## ordered W0.5Mo0.5S0.25Te1.75 (Pm), +1% uniaxial strain along [100]
HSE06@PBE results
calculated smallest direct gap: 1.202 eV

## delafossite CuAlO2 (R-3m), +1.6% biaxial strain in the (0001) plane
GW (G0W0@PBE) results
calculated smallest direct gap: 3.589 eV

## ordered Hf0.4Zr0.6O2 (I4/mmm), +2.4% biaxial strain in the (001) plane
PW91 results
calculated smallest direct gap: 3.027 eV

## CdZn3S3Se (R3m), -1.5% uniaxial strain along [0001]
r2SCAN results
calculated smallest direct gap: 2.014 eV

## ordered W0.5Mo0.5S1.25Se0.75 (Pm), +2.4% uniaxial strain along [100]
GW (G0W0@PBE) results
calculated smallest direct gap: 1.733 eV

## InGaAlP3 (Cm), +1.5% biaxial strain in the (100) plane
HSE06@PBE results
calculated smallest direct gap: 2.046 eV

## GaAl3O6 (R3)
PBEsol results
calculated smallest direct gap: 4.862 eV
expt.: GaAl3O6 (alloy, R-3c): band gap 7.88 eV (film, XPS energy-loss onset)

## CaMgGe (F-43m)
GW (G0W0@PBE) results
calculated smallest direct gap: 1.690 eV

## BaAlAsO3F2 (P-62c)
HSE06@PBE results
calculated smallest direct gap: 3.725 eV

## GeGa2Sb2S7 (P3m1)
HSE06 results
calculated smallest direct gap: 1.115 eV

## ordered In0.75Al0.125Ga0.125Te (Amm2)
HSE06@PBE results
calculated smallest direct gap: 0.605 eV

## LaYAl2O6 (I-42m), -3% uniaxial strain along [001]
HSE06 results
calculated smallest direct gap: 5.435 eV

## AlN (F-43m)
HSE06@PBE results
calculated smallest direct gap: 5.687 eV
expt.: AlN (F-43m): smallest direct gap 5.93 eV (film, spectroscopic ellipsometry)

## Zn3S2Se (Cc)
LDA results
calculated smallest direct gap: 1.826 eV

## InAl2AsSb2 (Cm)
GW (G0W0@LDA) results
calculated smallest direct gap: 0.978 eV

## CPH6F, 2D slab
LDA results
calculated smallest direct gap: 4.543 eV

## KLaTi2O6 (Pmm2), +3.6% shear strain between [001] and [010]
PBE results
calculated smallest direct gap: 1.987 eV

## Ga6AlAs6Sb (Cm), at 2 GPa
HSE06@PBE results
calculated smallest direct gap: 1.219 eV

## ZnO, +1.5% biaxial strain in the (0001) plane, other dimensions held
HSE06@PBE results
calculated smallest direct gap: 2.384 eV
expt.: unstrained ZnO (P63mc): band gap 3.2 eV (bulk)

## Ag2InScO4 (P-3m1), +2% biaxial strain in the (0001) plane, other dimensions held
HSEsol results
calculated smallest direct gap: 2.970 eV

## WMoS2Se2 (Pm), +2% biaxial strain in the (001) plane, other dimensions held
HSE06 results
calculated smallest direct gap: 1.704 eV
expt.: WMoS2Se2 (alloy, P63/mmc): optical gap 1.74 eV (nanostructure, UV-Vis absorbance)

## Mg3Zn2S5 (Immm), -3% uniaxial strain along [010]
HSE06@PBE results
calculated smallest direct gap: 2.183 eV

## ordered Sn0.5Si0.5HfO4 (Imm2)
HSE06@PBE results
calculated smallest direct gap: 4.369 eV

## ScInCd2Al2O8 (Pm)
HSE06+D3(BJ)-ATM results
calculated smallest direct gap: 3.101 eV